DFT results

## KFe2F7 [Cmc21, orthorhombic]
r2SCAN+U results
formation energy per atom: -2.74 eV per atom

## VRh2Al2 [P4mm, tetragonal]
r2SCAN results
formation energy per atom: -0.90 eV per atom

## LaNi2Al3 [Cmcm]
r2SCAN results
formation energy per atom: -0.66 eV per atom

## IrPSe [Pca21, orthorhombic]
r2SCAN results
formation energy per atom: -0.76 eV per atom

## BiPaO4 [I41/amd, tetragonal]
r2SCAN+rVV10 results
formation energy per atom: -2.89 eV per atom

## KMgAlF6 [Imma]
r2SCAN results
formation energy per atom: -3.71 eV per atom

## Tl2LuF5 [Cmcm, orthorhombic]
r2SCAN results
formation energy per atom: -3.13 eV per atom

## CeAgSb2 [P4/nmm, tetragonal]
r2SCAN results
formation energy per atom: -0.79 eV per atom

## rubidium tetrathiotungstate (Rb2WS4) [Ama2, orthorhombic]
r2SCAN+rVV10 results
formation energy per atom: -1.11 eV per atom

## Gd2CI [R-3m, rhombohedral]
r2SCAN results
formation energy per atom: -0.89 eV per atom

## lanthanum diselenide (LaSe2) [P21/c, monoclinic]
HSE06+D3 results
formation energy per atom: -2.08 eV per atom

## BaBeNH [Pmc21, orthorhombic]
PBE0 results
formation energy per atom: -0.73 eV per atom

## niobium(IV) bromide (NbBr4) [I4122, tetragonal], spin-unpolarized
r2SCAN+rVV10 results
formation energy per atom: -1.00 eV per atom

## BaAg4Te3 [P4/mmm, tetragonal]
HSEsol results
formation energy per atom: -0.61 eV per atom

## Na3Cr4O8 [R-3m, rhombohedral]
PBE results
formation energy per atom: -1.86 eV per atom

## Li2CuO5 [Amm2, orthorhombic]
PBE results
formation energy per atom: -0.84 eV per atom

## lithium aluminum diselenide (LiAlSe2) [I-42d, tetragonal]
HSE06 results
formation energy per atom: -1.24 eV per atom

## CaMg2Zn3P4 [P-3m1, trigonal]
r2SCANh results
formation energy per atom: -0.68 eV per atom

## LiCrAs [P4/nmm, tetragonal]
r2SCAN results
formation energy per atom: -0.45 eV per atom

## Rh3Sb4 [C2/m, monoclinic]
PBE results
formation energy per atom: -0.42 eV per atom

## LiNbCo2H6 [Fm-3m, cubic]
r2SCAN results
formation energy per atom: -0.07 eV per atom

## PbSe [C2/m]
PBE results
formation energy per atom: -0.47 eV per atom
experimental value: PbSe (Fm-3m): formation enthalpy = -102.9 kJ/mol (298 K)

## Li4Fe3RuO8 [Pm, monoclinic]
r2SCAN+U results
formation energy per atom: -1.81 eV per atom

## KGeRuO5 [C2/c]
r2SCAN results
formation energy per atom: -1.53 eV per atom

## Ca3Fe2O5Br2 [Imm2]
r2SCAN+rVV10 results
formation energy per atom: -2.42 eV per atom

## Cu4TiSe4 [P-43m, cubic]
HSEsol results
formation energy per atom: -0.65 eV per atom

## AuUO4 [P21/c, monoclinic]
r2SCAN results
formation energy per atom: -2.08 eV per atom

## CoFe5O8 [Pmna, orthorhombic]
r2SCAN+U results
formation energy per atom: -1.63 eV per atom

## Sr2NiF7 [C2/m, monoclinic]
r2SCAN+U results
formation energy per atom: -3.29 eV per atom

## Sr2CrRuO6 [I4/m]
r2SCAN+U results
formation energy per atom: -2.47 eV per atom

## Tb2Au2Sn [P4/mbm]
PBE results
formation energy per atom: -0.86 eV per atom

## T-yttrium orthotantalate
HSE06 results
formation energy per atom: -3.38 eV per atom
experimental value: YTaO4 (M' monoclinic, P2/c): formation enthalpy = -2067 kJ/mol (powder, 298 K, oxide melt solution calorimetry with literature oxide enthalpies)